{"formula": "LaGa2Ge2", "sg": "P-3m1", "xc": "DFT-r2SCAN", "phonon-limited basal-plane resistivity at 300 K [μΩ·cm]": 32.61, "phonon-limited electrical resistivity ρc at 300 K [μΩ·cm]": 138.9, "EPC constant λ": 0.597, "mean free path of electrons at 300 K [nm]": 4.973}
{"formula": "cubic perovskite BaMoO3", "case": "under uniaxial strain of +1% in the [001] direction, other dimensions fixed", "xc": "DFT-HSE06", "DOS near EF (about ±0.2 eV) [states/eV per atom]": 0.324, "total energy per atom referenced to zero strain [meV atom⁻¹]": 0.945, "σ (uniaxial, tension positive) [GPa]": 2.377}
{"formula": "ordered Si0.5Ge0.125Sn0.375", "sg": "Cm", "xc": "DFT-PBEsol", "E_form [eV/atom]": 0.1}
{"formula": "Mg2CdZnO4", "sg": "P-4m2", "case": "+1% uniaxial strain along [001], other dimensions held", "xc": "M06-SX", "calculated smallest valence-to-conduction band gap at the same k-point [eV]": 3.149}
{"formula": "BaAgAl3", "sg": "I4mm", "xc": "MS1", "cell volume per atom [A^3/atom]": 23}
{"formula": "Sc2Co4BCSi2", "sg": "Amm2", "xc": "MACE-MPA-0 (machine-learned potential)", "bulk modulus B [GPa]": 144}
{"formula": "ordered Hf0.5Zr0.5O2", "sg": "I-4m2", "case": "7.5 GPa", "xc": "DFT-r2SCAN", "remark": "doubtful: two programs disagree under PBEsol", "d_max from Hf to its first coordination shell [Å]": 2.094}
{"formula": "FePtPdCu", "sg": "F222", "xc": "DFT-r2SCAN", "cell volume per atom [A^3/atom]": 14}
{"formula": "HfSnO4", "sg": "Cmmm", "xc": "PBEsol on HSE06 bands + SOC", "directionally averaged electron mobility at 300 K [cm2/V·s]": 187.4, "μn (∥ strain plane, avg., 300 K) [cm2/V·s]": 188.5, "electron mobility μe normal to the strain plane at 300 K [cm2/V·s]": 185.2}
{"formula": "FeMo2Mn", "sg": "F-43m", "xc": "DFT-PBEsol", "remark": "without LO-TO splitting", "maximum zone-center phonon frequency (no LO-TO splitting) [cm⁻¹]": 227}
{"formula": "Ta2Nb2Au", "sg": "C2/m", "xc": "DFT (LDA)", "remark": "doubtful: it includes the strain energy of another functional's geometry", "E_form [eV/atom]": 0.0}
{"formula": "Ca2PtAuP2", "sg": "P-6m2", "case": "+4.5% biaxial strain in the (001) plane", "xc": "DFT-PBEsol", "cell volume per atom [A^3/atom]": 21}
{"formula": "ZrTaW2Ge2", "sg": "P4mm", "xc": "DFT (LDA)", "DOS near EF (about ±0.2 eV) [states/eV per atom]": 0.685}
{"formula": "ordered Mg0.75Hg0.25S", "sg": "P-43m", "case": "under biaxial strain of +3% in the (110) plane, other dimensions fixed", "xc": "DFT-HSE06", "calculated band gap [eV]": 2.7}
{"formula": "BaYSe2F", "sg": "P4/mmm", "case": "-2% (001) biaxial strain", "xc": "DFT-PBEsol", "cell volume per atom [A^3/atom]": 25}
{"formula": "niobium disulfide", "sg": "R-3m", "xc": "DFT-HSE06", "calculated band gap [eV]": 0.0, "expt.": "NbS2 (P63/mmc): band gap 0 eV (a metal, no gap)"}
{"formula": "Zn2GeO4", "sg": "Cmmm", "case": "on the lattice of Zn2SnO4", "xc": "MACE-MPA-0 (machine-learned potential)", "wavenumber of the lowest-lying optical phonon at the Brillouin zone centre (negative if imaginary) [cm⁻¹]": -102.1}
{"formula": "Ba3MgO4", "sg": "Pm-3m", "xc": "vdW-DF2", "bulk modulus B [GPa]": 71}
{"formula": "Mg2HgZn3S6", "sg": "P3m1", "xc": "DFT-HSE06", "calculated band gap [eV]": 2.1}
{"formula": "Al5P2As2Sb", "sg": "I-4m2", "xc": "DFT-r2SCAN", "cell volume per atom [A^3/atom]": 23}
{"formula": "Rb2NaLiZn2O4", "sg": "Cm", "xc": "MACE-MPA-0 (machine-learned potential)", "VRH shear modulus G [GPa]": 21.44, "Young's modulus (Voigt–Reuss–Hill average) [GPa]": 54.39, "highest phonon frequency at q = 0 for the cell used in the calculation [cm⁻¹]": 579.9, "VRH Poisson's ratio": 0.269, "longitudinal sound velocity vl (polycrystalline) [km/s]": 4.071, "transverse elastic wave velocity in the polycrystal [km/s]": 2.290}
{"formula": "Au2Ag", "sg": "Immm", "xc": "PET-OMAD-S (machine-learned potential)", "cell volume per atom [A^3/atom]": 17}
{"formula": "TiPdTe4", "sg": "P-3m1", "xc": "DFT-r2SCAN", "D_calc [g/cm³]": 6.642, "avg. NN distance rNN [Å]": 2.739, "cell length a [Å]": 3.947, "c-axis length [Å]": 12.32, "average Ti-site bond length (6 nearest neighbors) [Å]": 2.802}
{"formula": "Mo2CrS2Se4", "sg": "P3m1", "case": "-2% (0001) biaxial strain", "xc": "LDA (VWN)", "remark": "not the ground state; doubtful: the gap is so narrow that the bands may be crossed or inverted", "calculated band gap [eV]": 0.0}